When monoclinic C4H5ClN2O4 [P21/c, No. 14] is calculated with CHGNet 0.3.0+D3(BJ) (machine-learned potential), the atomic volume is 10.0 Å³/atom. Measurements on it find a volume of 10.63 Å³/atom (294 K, diffraction). We ran WC on hexagonal Zr3PdNiCuAl3 [P-6, No. 174] (-0.75% isotropic strain within the (11-20) plane) and found that its N(E) within ~0.2 eV of E_F is 0.606 states/eV per atom. We ran r2SCAN on SrLaAu4Sn4 [P4mm] (remark: doubtful: the k-mesh, or the interpolation on it, may be too coarse) and found that its N(E) within ~0.2 eV of E_F is 0.370 states/eV per atom. We ran HSE06 on Cu2CdHfSe4 [I-42m] and found that its computed band gap is 2.04 eV. We ran r2SCAN on Ba2AuO2Br [R-3m] and found that its atomic volume is 27.1 Å³/atom. When monoclinic LiSc2OsO6 [P21/c, No. 14] is calculated with r2SCAN, the unit-cell edge length a is 5.050 angstrom, the lattice parameter b is 5.336 angstrom, the cell parameter along the c axis is 9.122 angstrom, the density ρ is 6.025 g/cc, the mean nearest-neighbor separation is 1.988 angstrom and the β (conventional cell) is 120.8 degrees. When tetragonal CuIn2SbSe2 [I-4m2, No. 119] is calculated with PBEsol, the bulk elastic modulus is 54 GPa. When rhombohedral Al4P3As [R3m, No. 160] (in the Ga4P3As lattice) is calculated with r2SCAN, the static dielectric constant ε_0 is 9.6. When monoclinic SrCa4MgS6 [C2/m, No. 12] is calculated with HSE06, the mean S-site bond distance (CN = 6) is 2.844 angstrom. We ran PBEsol on tetragonal TaPt6Sn [P4/mmm, No. 123] and found that its N(E) within ~0.2 eV of E_F is 0.538 states/eV per atom, its polycrystalline shear modulus in the Voigt-Reuss-Hill approximation is 76.19 GPa, its aggregate Young's modulus Y (VRH) is 207.2 GPa, its elastic tensor component C11 is 355.1 GPa, its elastic tensor component C12 is 201.7 GPa and its elastic tensor component C13 is 192.9 GPa. When orthorhombic Mg3TeSe2 [Immm, No. 71] ((010) in-plane biaxial strain of +2%, no out-of-plane cell relaxation) is calculated with OFR2, the electron effective mass m* is 0.27 m_e. We ran r2SCAN on triclinic Fe8Pt6CoPd [P-1, No. 2] (under an applied pressure of 5 GPa) and found that its longest Pt–neighbour distance in the first coordination sphere is 2.789 angstrom and its change in cell volume is -2.267 %. We ran PBEsol on rhombohedral HfNb2Si2C5 [R3m, No. 160] and found that its heat of formation is 0.06 eV atom⁻¹. When tetragonal Fe3SnCd2 [P4/mmm, No. 123] is calculated with HSE06, the magnetic moment per atom is 1.44 μ_B/atom. We ran PET-OMat-S (machine-learned potential) on tetragonal NbVAu8Ag2 [P4/mmm, No. 123] and found that its bulk elastic modulus is 123 GPa. We ran r2SCAN on tetragonal AgCu2HfSe4 [I-42m, No. 121] and found that its N(E) within ~0.2 eV of E_F is 0.899 states/eV per atom.